First-principles data

chalcopyrite magnesium germanium phosphide | HSE | CBM effective mass: 0.34 m_0
silver thiogallate (#156), uniaxial [11-20] strain of -1.5% | HSE | V/N: 19.8 Å³/atom [measured: unstrained AgGaS2 (I-42d): volume 21.15 Å³/atom (diffraction)]
Cd2Hg2SeTe3 (#156) | MACE-MPA-0 (machine-learned potential) | formation energy from the elements: -0.35 eV/atom
Mn2PdNiSb2 (#160) | GGA-PBEsol | average DOS within approximately ±0.2 eV of the Fermi level: 0.262 states/eV per atom | spin polarization P close to the Fermi level: 81.60 % | maximum local spin moment: 3.762 Bohr magnetons